a learned potential, which relaxed it where DFT didn't predicts that CuMnPO5 in C2/c has an equilibrium volume predicted by a machine-learned interatomic potential of 10.86 Å³/atom, a ΔEf (MLIP-only relaxation) of -1.975 eV per atom and a MLIP hull distance at the MLIP-optimized geometry of 26 meV per atom.
r2SCAN+U+rVV10 gives MoFeI4Cl in C2/m a formation energy of -0.60 eV per atom.
r2SCAN predicts that BaAlBO4 in I-4 has a computed Eg (direct) of 4.91 eV.
r2SCAN gives PdNa2H4 in I4/mmm a V/N of 12.8 Å³/atom.
PBE gives TiCu4S4 in Cm a D_calc of 4.14 g/cm3, an energy above the convex hull of competing phases of 24 meV per atom and a cohesive energy (E_coh) of 4.11 eV per atom.
r2SCAN with spin-orbit coupling, self-consistent gives W2MnFe3 in P63/mmc a self-consistent r2SCAN magnetocrystalline anisotropy constant K of -19.48 MJ/m³ and an E_MCA per magnetic atom (self-consistent r2SCAN+SOC) of -2.289 meV.
r2SCAN gives CuSr4O5 in P21/m a site magnetic moment (max.) of 0.55 μ_B, a net magnetization of 0.00 T and a magnetic energy difference ΔE = E_other − EFM (lowest-energy other order) of -117 meV per magnetic atom.
r2SCAN predicts that Zr2Li6O7 in C2/c has a V/N of 10.4 Å³/atom. In the lab, it shows a volume of 10.46 Å³/atom (diffraction).
r2SCAN gives WBO3 in R-3c a formation energy of -1.89 eV per atom.
HSE06 predicts that scheelite-type MoCaO4 has a formation energy of -2.55 eV per atom. Experimentally, MoCaO4 (I41/a) has a formation enthalpy of -1546 kJ/mol (powellite, tetragonal, 298 K).
r2SCAN+rVV10 predicts that AlRbH4 in I41/amd has a V/N of 16.2 Å³/atom.
r2SCAN predicts that FeRuRhGe in F-43m has a net magnetization of 1.16 Bohr magnetons per atom.